Computed values

Within r2SCAN, aluminum antimonide (AlSb) ((001) in-plane biaxial strain of +2%) is found to have a lowest optical phonon at the zone centre (negative if imaginary) of 305.9 cm⁻¹.
Within PBE+D3(BJ), t-tellurium (-2% axial strain in the [112̄0] direction) is found to have a lowest optical phonon at the zone centre (negative if imaginary) of 78.26 cm⁻¹.
Within PBE, a nanosheet of molybdenum diselenide (MoSe₂) (isotropic in-plane strain of +1%) is found to have a lowest optical phonon at the zone centre (negative if imaginary) of 160.8 cm⁻¹.
Y₂Sc₂GaN₅ [I4/mmm, #139] was studied in PET-OMAD-S (machine-learned potential), where its lowest optical phonon at the zone centre (negative if imaginary) equals -186.4 cm⁻¹.
ordered Na₀.₅Li₀.₅VO₂ [P3̄m1, #164] was studied in PBE, where its lowest optical phonon at the zone centre (negative if imaginary) equals 93.65 cm⁻¹.
3R-molybdenum disulphide [R3m, #160] ((0001) in-plane biaxial strain of +0.5%) was studied in PBE+D3(BJ), where its lowest optical phonon at the zone centre (negative if imaginary) equals 285.2 cm⁻¹, its mean electronic relative permittivity equals 13.17 and its long-wavelength refractive index (mean over directions) equals 3.629. As measured, unstrained MoS2 (2H, P63/mmc) has an electronic permittivity of 15.2 (in the basal plane, 298 K, Lorentz oscillator reflectance fit). As measured, unstrained MoS2 (3-layer polytype, R3m) has a refractive index of 4.12 (at 1520 nm, in the basal plane, s-SNOM imaging of waveguide modes).
AuAg₂In [P6̄m2, #187] was studied in PBEsol, where its lowest optical phonon at the zone centre (negative if imaginary) equals 48.94 cm⁻¹.
Zr₃VC₄ [Pm3̄m, #221] was studied in SevenNet-0 (machine-learned potential), where its lowest optical phonon at the zone centre (negative if imaginary) equals 120.7 cm⁻¹.
Within optB88-vdW, zinc tin antimonide (ZnSnSb₂) [I4̄2d, #122] (under an applied pressure of 4 GPa) is found to have a lowest optical phonon at the zone centre (negative if imaginary) of 26.40 cm⁻¹.
A nanosheet of boron nitride (BN) (isotropic in-plane strain of +0.8%) was studied in PBE, where its lowest optical phonon at the zone centre (negative if imaginary) equals 804.7 cm⁻¹.
Within PBE, MgZn [Pmma] (remark: doubtful) is found to have a lowest optical phonon at the zone centre (negative if imaginary) of 71.15 cm⁻¹.
ScInAl₂O₆ [R3, #146] was studied in PBEsol, where its lowest optical phonon at the zone centre (negative if imaginary) equals 160.7 cm⁻¹, its mean electronic relative permittivity equals 4.123, its long-wavelength refractive index (mean over directions) equals 2.030 and its birefringence (extraordinary less ordinary index) equals -0.071.
Cu₄NH [P4̄3m, #215] ((001) in-plane biaxial strain of -2.4%) was studied in PET-OMat-S (machine-learned potential), where its lowest optical phonon at the zone centre (negative if imaginary) equals 70.72 cm⁻¹.
gallium(II) sulfide (GaS) [P6̄m2, #187] ((0001) in-plane biaxial strain of -1.5%) was studied in PBE+D3(BJ), where its lowest optical phonon at the zone centre (negative if imaginary) equals 24.54 cm⁻¹, its mean electronic relative permittivity equals 6.603 and its long-wavelength refractive index (mean over directions) equals 2.570. In experiments on unstrained GaS (P63/mmc), the refractive index is 2.715 (at 633 nm). In experiments on unstrained GaS (hexagonal, P63/mmc), the electronic permittivity is 5.3 (along c).
Na2AgSbBr6 [Fm-3m] was studied in PBEsol, where its lowest optical phonon at the zone centre (negative if imaginary) equals -59.40 cm⁻¹.
Within EAM (force field), alpha-Zr [P63/mmc] is found to have a lowest optical phonon at the zone centre (negative if imaginary) of 89.47 cm⁻¹.
lanthanum yttrium oxide (LaYO₃) [P3m1, #156] (-0.75% axial strain in the [0001] direction) was studied in PET-OMAD-S+D3(BJ) (machine-learned potential), where its lowest optical phonon at the zone centre (negative if imaginary) equals 144.8 cm⁻¹.
Within CHGNet 0.3.0 (machine-learned potential), barium hexaboride (BaB₆) [Pm3̄m, #221] is found to have a lowest optical phonon at the zone centre (negative if imaginary) of 167.5 cm⁻¹.
Within r2SCAN, lithium hexafluorostannate (Li₂SnF₆) [P3̄1m, #162] is found to have a lowest optical phonon at the zone centre (negative if imaginary) of 177.4 cm⁻¹, a mean electronic relative permittivity of 2.171, a long-wavelength refractive index (mean over directions) of 1.473 and a birefringence (extraordinary less ordinary index) of 0.003.
Within PET-OMat-S+D3(BJ) (machine-learned potential), VNbO₅ [Pm, #6] is found to have a lowest optical phonon at the zone centre (negative if imaginary) of -398.3 cm⁻¹.
Within PBEsol, Pb2SnTiO6 [Pmm2] is found to have a lowest optical phonon at the zone centre (negative if imaginary) of -32.16 cm⁻¹.
Within PBEsol, CsAsBr₄ [Cmmm, #65] is found to have a lowest optical phonon at the zone centre (negative if imaginary) of -79.27 cm⁻¹, a mean electronic relative permittivity of 4.028 and a long-wavelength refractive index (mean over directions) of 2.007.
Within PET-OMat-S (machine-learned potential), FeAu₇ [Fm3̄m, #225] (remark: not the ground state) is found to have a lowest optical phonon at the zone centre (negative if imaginary) of 36.92 cm⁻¹.
Within r2SCAN, 2H-ScCuO₂ [P6₃/mmc, #194] is found to have a lowest optical phonon at the zone centre (negative if imaginary) of 54.55 cm⁻¹.
TaNbN2 [P3m1] was studied in PET-OMAD-S (machine-learned potential), where its lowest optical phonon at the zone centre (negative if imaginary) equals 64.25 cm⁻¹.
Ru9Pt [P-6m2] was studied in PET-MAD-S 1.6 (machine-learned potential), where its lowest optical phonon at the zone centre (negative if imaginary) equals 45.27 cm⁻¹.
Within PET-OMat-S (machine-learned potential), Sc₄Ga₃BN₈ [Pm, #6] is found to have a lowest optical phonon at the zone centre (negative if imaginary) of -472.9 cm⁻¹.
Within MACE-MPA-0 (machine-learned potential), ordered Hf₀.₂₅Zr₀.₇₅S₂ [P4̄m2, #115] is found to have a lowest optical phonon at the zone centre (negative if imaginary) of -36.02 cm⁻¹.
SnCd₂Se₂Te [Immm, #71] was studied in MACE-MPA-0 (machine-learned potential), where its lowest optical phonon at the zone centre (negative if imaginary) equals -42.18 cm⁻¹.
ZrNbSi₂ [Immm, #71] was studied in PBEsol, where its lowest optical phonon at the zone centre (negative if imaginary) equals 79.71 cm⁻¹.
rutile (titania) (under biaxial strain of +1.5% in the (001) plane, other dimensions fixed) was studied in r2SCAN, where its lowest optical phonon at the zone centre (negative if imaginary) equals -95.69 cm⁻¹.
Within SevenNet-0 (machine-learned potential), TaVCN [P3m1, #156] is found to have a lowest optical phonon at the zone centre (negative if imaginary) of 20.16 cm⁻¹.